1. Cs2CuPbF6 (Fm-3m): PBEsol magnetization M 0.10 Bohr magnetons per atom
2. MnPdPt2O6 (Cmmm): r2SCAN (remark: not the ground state) magnetization M 0.50 Bohr magnetons per atom
3. TiZn (P4/mmm): LDA magnetization M 0.00 Bohr magnetons per atom
4. MnFe2Al (Fm-3m): PBEsol (remark: not the ground state) magnetization M 0.51 Bohr magnetons per atom; vs experiment: saturation moment per atom 0.3425 μB (2 K, spontaneous magnetization)
5. CrTaAs2 (P-3m1): HSEsol magnetization M 0.00 Bohr magnetons per atom
6. Heusler FeCo2Ge (Fm-3m), +2.4% uniaxial strain along [110]: HSE06 magnetization M 1.50 Bohr magnetons per atom; vs experiment: unstrained FeCo2Ge (full-Heusler, Fm-3m): saturation moment per atom 1.385 μB
7. CsErS2 (R-3m), +2.4% biaxial strain in the (0001) plane, other dimensions held: r2SCAN magnetization M 0.75 Bohr magnetons per atom
8. La2MnO4 (I4/mmm), at 16 GPa: HSE06 magnetization M 0.00 Bohr magnetons per atom
9. La2Mn2O3Te2 (Immm): r2SCAN magnetization M 0.00 Bohr magnetons per atom
10. Zr4CoAg (P4/mmm): HSE06 magnetization M 0.20 Bohr magnetons per atom
11. BaCuO2 (Cmcm): r2SCAN+D3(BJ) magnetization M 0.25 Bohr magnetons per atom
12. In2TiAlSb2P2 (P1): r2SCAN magnetization M 0.12 Bohr magnetons per atom
13. Ti3Zr (Cmmm), lattice fixed to that of Sc3Zr: HSEsol magnetization M 0.79 Bohr magnetons per atom
14. Cu3Au-type PtNi3, (001) plane strained biaxially by +1.5%, remaining dimensions unchanged: r2SCAN+rVV10 magnetization M 0.73 Bohr magnetons per atom; vs experiment: unstrained PtNi3 (Cu3Au type, Pm-3m): saturation moment per atom 0.415 μB (0 K, ordered state)
15. Ba2CrSbO6 (Fm-3m): TASK magnetization M 0.30 Bohr magnetons per atom
16. MgVBr4 (P2/m): SCAN0 magnetization M 0.50 Bohr magnetons per atom